Calculated properties

Crystal & Space group & Case & observed & Method & Remark & Result \\
\hline
Na & Im-3m & at 2 GPa & Na (Im-3m) at ambient pressure: volume = 37.98 Å³/atom (78 K, diffraction) & PET-OMat-S (machine-learned potential) & - & volume 30.8 Å³/atom \\
orthorhombic SiC & Imm2 & - & SiC (phase not stated): formation enthalpy = -15 kcal/mol, or -0.325 eV/atom (298 K) & r2SCAN+rVV10 & - & formation energy 0.17 eV atom⁻¹ \\
tetragonal LaAlGe & I4$_1$md & - & - & revPBE & doubtful & electronic DOS in a window of about ±0.2 eV centered on the Fermi energy 0.245 states/eV per atom \\
tetragonal RuO$_2$ & P4$_2$/mnm & - & resistivity = 40 μΩ cm (298 K), resistivity = 36 μΩ cm (along c, 295 K, AC four-probe) & DFT (PBEsol) & - & ab-plane electron-phonon resistivity at 300 K 39.18 μΩ cm; phonon-limited resistivity along the c axis at 300 K 40.61 μΩ cm; λ$_{ep}$ 0.930; electron mean free path (EMFP) at 300 K 4.365 nm \\